First-principles data

| crystal | symmetry | theory | bulk modulus K [GPa] | experimental value |
|---|---|---|---|---|
| MnSiO3 | R-3 | vdW-DF2 | 163 | MnSiO3 (clinopyroxene P21/c): bulk modulus 102 GPa |
| tetragonal Mg2SSe | I-42d | DFT (PBEsol) | 53 | - |
| tetragonal Rh8CuAu intermetallic | P4/m | PET-MAD-S 1.6 (machine-learned potential) | 223 | - |
| rhombohedral CaAuZn2 intermetallic | R3m | PET-MAD-S 1.6 (machine-learned potential) | 51 | - |
| tetragonal magnesium cadmium zinc selenide (MgCdZn2Se4) | P-42m | DFT (PBEsol) | 57 | - |
| MgCd2Zn3O6 | P3m1 | DFT (PBEsol) | 121 | - |
| TaWSi2C4 | P3m1 | DFT (PBEsol) | 226 | - |
| tetragonal HgZnCuBS4 | I-4 | HSEsol | 94 | - |
| hexagonal sodium niobium telluride (NaNbTe2) | P-6m2 | PET-OMat-S (machine-learned potential) | 46 | - |
| orthorhombic Nb3Mo5 intermetallic | Cmmm | DFT (PBEsol) | 243 | - |
| orthorhombic Ag2Te (disilver telluride) | P212121 | r2SCAN meta-GGA | 56 | Ag2Te (monoclinic beta-Ag2Te, P21/c): bulk modulus 66.48 GPa (powder, 300 K, high-pressure XRD) |
| K3HF2 | Immm | DFT (PBEsol) | 26 | - |
| tetragonal Ag2HgSiTe4 | I-42m | DFT (PBEsol) | 48 | - |
| monoclinic Sn4STe3 | C2/m | PET-OMat-S (machine-learned potential) | 41 | - |
| monoclinic copper titanium selenide (Cu2TiSe3) | C2/m | PET-OMat-S (machine-learned potential) | 48 | - |
| TiWPt6 | P-6m2 | DFT (PBEsol) | 289 | - |